Simulation summary

Compound & Space group & System & Theory & Result & experiment \\
\hline
AgAl₃Bi₂Te₂ (silver aluminum bismuth telluride) & No. 115 & - & DSH & calculated direct gap Eg,dir 0.768 eV & - \\
ordered Hf₀.₅Zr₀.₅O₂ & No. 65 & +1% biaxial strain in the (100) plane & PBE0 & calculated direct gap Eg,dir 5.994 eV & - \\
BaCdOTe & P63mc & - & GGA-PBEsol & calculated direct gap Eg,dir 1.597 eV & - \\
ordered Sc₀.₅Al₀.₅N & No. 160 & - & GGA-PBEsol & calculated direct gap Eg,dir 2.688 eV & - \\
Ba4PbO5 & I4 & +2% biaxial strain in the (001) plane & LDA & calculated direct gap Eg,dir 2.566 eV & - \\
BaTa₂O₆ (barium tantalum oxide) & No. 162 & -3% biaxial strain in the (11-20) plane & HISS & calculated direct gap Eg,dir 6.973 eV & unstrained BaTa2O6 (tetragonal, P4/mbm): band gap = 3.8 eV \\
LiCuHfBr₆ (lithium copper hafnium bromide) & No. 146 & +2.25% shear strain between [1-100] and [0001] & DD-PBE0 & calculated direct gap Eg,dir 4.200 eV & - \\
AgIn2AsS2 & I-4m2 & - & HSE & calculated direct gap Eg,dir 0.804 eV & - \\
ordered AlAs₀.₅Sb₀.₅ & No. 156 & at 1.5 GPa & AM05 & calculated direct gap Eg,dir 0.375 eV & - \\
KSnH (potassium tin hydride) & No. 40 & - & GGA-PBEsol & calculated direct gap Eg,dir 0.367 eV & - \\
LaSc₂Ga₂N₅ (lanthanum scandium gallium nitride) & No. 166 & - & GW (G0W0@r²SCAN) & calculated direct gap Eg,dir 1.085 eV & - \\
Mg₂GeO₄ & No. 74 & on the lattice of Mg2SiO4 & GW (G0W0@PBEsol) & calculated direct gap Eg,dir 6.198 eV & Mg2GeO4 (spinel, Fd-3m): optical gap = 5.1 eV (film, spectroscopic ellipsometry) \\
ordered Cd₀.₄Zn₀.₆S₀.₈Se₀.₂ & No. 119 & - & HSE & calculated direct gap Eg,dir 2.285 eV; Voigt–Reuss–Hill shear modulus 25.08 GPa; Young's modulus (Voigt–Reuss–Hill average) 66.76 GPa; C11 107.0 GPa; C12 33.27 GPa; C13 55.64 GPa & - \\
Sr₂Bi₂O₂Te₃ & No. 12 & - & optB86b-vdW & calculated direct gap Eg,dir 1.219 eV & - \\
LuSc₃O₆ (lutetium scandium oxide) & No. 146 & on the lattice of LaSc3O6 & HSE & calculated direct gap Eg,dir 5.933 eV & - \\
Hf2CN4 & P-3m1 & +1% uniaxial strain along [0001] & HSE & calculated direct gap Eg,dir 3.882 eV; energy relative to the unstrained structure 1.033 meV/atom; uniaxial stress (+ tensile, − compressive) 2.913 GPa & - \\
YMoN₃ (yttrium molybdenum nitride) & No. 40 & -1.5% biaxial strain in the (010) plane & MN15 & calculated direct gap Eg,dir 4.187 eV & - \\
ordered Sc₀.₅In₀.₅N & No. 160 & - & GW (G0W0@HSE06) & calculated direct gap Eg,dir 2.467 eV & - \\
CuHg₂InS₄ (copper mercury indium sulfide) & No. 8 & - & HISS & calculated direct gap Eg,dir 1.224 eV; harmonic mean of the directional hole effective masses 0.415 m₀ & - \\
CaAl₂Te₄ (calcium aluminum telluride) & No. 66 & - & HSE03+SOC & calculated direct gap Eg,dir 2.031 eV & - \\
SrTiO3 & R3c & - & GW (G0W0@HSE06) & calculated direct gap Eg,dir 3.999 eV & SrTiO3 (cubic perovskite, Pm-3m): smallest direct gap = 3.75 eV \\
Cs₂LaBiS₄ (cesium lanthanum bismuth sulfide) & No. 10 & on the lattice of Rb2LaBiS4 & r²SCAN0 & calculated direct gap Eg,dir 3.751 eV & - \\
ordered GaTe₀.₇₅Se₀.₂₅ & No. 156 & +1.5% shear strain between [0001] and [11-20] & GLLB-SC & calculated direct gap Eg,dir 0.995 eV & - \\
Sc4TiO8 & C2/m & +0.75% biaxial strain in the (010) plane & DD-r²SCANH & calculated direct gap Eg,dir 5.378 eV & - \\
Mg₂CdHgZn₂Te₆ & No. 3 & -2.4% biaxial strain in the (001) plane & vdW-DF-cx & calculated direct gap Eg,dir 0.566 eV & - \\
CaCu₂SiSe₄ & No. 121 & - & HLE16 & calculated direct gap Eg,dir 2.554 eV & - \\
Ga2Al2P3Sb & Amm2 & on the lattice of Ga2Al2As3Sb & HSE & calculated direct gap Eg,dir 0.702 eV & - \\
Rb₂TlPO₄ & No. 44 & on the lattice of K2TlPO4 & DD-r²SCANH & calculated direct gap Eg,dir 6.863 eV & - \\
ordered Mg₀.₂₅Cd₀.₅Zn₀.₂₅O & No. 38 & - & HSE & calculated direct gap Eg,dir 1.908 eV & - \\
Ag₃PS₄ & No. 31 & -1% biaxial strain in the (100) plane & HSE & calculated direct gap Eg,dir 2.375 eV & unstrained Ag3PS4 (Pmn21): optical gap = 2.43 eV (at room temperature, by diffuse reflectance) \\
BeInAlTeSe₃ & No. 1 & at 1.5 GPa & HSE & calculated direct gap Eg,dir 2.206 eV & - \\
Ba₃SiO₅ & No. 140 & - & r²SCAN & calculated direct gap Eg,dir 4.034 eV & - \\